Computed values

Formula & Symmetry & measured & Method & Average volume per atom [Å^3/atom] \\
\hline
rhombohedral Co$_3$Cu & R$\bar{3}$m & - & DFT (r2SCAN) & 11 \\
triclinic F$_8$Hg$_2$PdTl & P$\bar{1}$ & - & DFT (r2SCAN) & 16 \\
CrTa4Te4 & Pbam & - & r2SCAN+rVV10 & 26 \\
tetragonal SbZn$_6$ & P4/mmm & - & DFT (r2SCAN) & 17 \\
orthorhombic CuLa$_2$Sn$_6$ & Amm2 & - & DFT (r2SCAN) & 27 \\
rhombohedral Cs$_3$I$_8$SrTl$_3$ & R$\bar{3}$m & - & r2SCAN+rVV10 & 51 \\
monoclinic MgO$_3$S & P2$_1$/c & - & DFT (r2SCAN) & 12 \\
monoclinic Ce$_2$HfN$_4$Pa & P2/m & - & DFT (r2SCAN) & 15 \\
C15H13ClN2O2 & P-1 & - & r2SCAN+rVV10 & 10 \\
cubic F$_6$MnPu & Fm$\bar{3}$m & - & r2SCAN+U & 19 \\
La2Pt3 & Cmce & - & DFT (r2SCAN) & 23 \\
tetragonal CuIn$_8$Sr$_2$ & P4/mmm & - & DFT (r2SCAN) & 26 \\
monoclinic BeI$_2$O$_6$ & C2/c & - & r2SCAN+rVV10 & 15 \\
La2Cu3Sn6 & I4mm & - & DFT (r2SCAN) & 24 \\
monoclinic Au$_4$MgSc & C2/m & - & DFT (r2SCAN) & 18 \\
tetragonal Cu$_8$Ir & I4/mmm & - & DFT (r2SCAN) & 12 \\
YRh6Si4 & P-6m2 & - & DFT (r2SCAN) & 14 \\
BaAg4Sn & F-43m & - & DFT (r2SCAN) & 23 \\
triclinic C$_9$H$_7$CrNO$_3$ & P$\bar{1}$ & volume = 10.85 Å³/atom (150 K, diffraction) & r2SCAN+rVV10 & 10 \\
tetragonal MnNi$_2$ & I4$_1$/amd & - & DFT (r2SCAN) & 12 \\
Rh2Zn & Cm & - & DFT (r2SCAN) & 14 \\
MgAg4Sn & Cmmm & - & DFT (r2SCAN) & 19 \\
monoclinic Ba$_3$Ge$_2$In$_2$ & C2/m & - & DFT (r2SCAN) & 34 \\
tetragonal AgSi$_2$SrZn & I$\bar{4}$m2 & - & DFT (r2SCAN) & 20 \\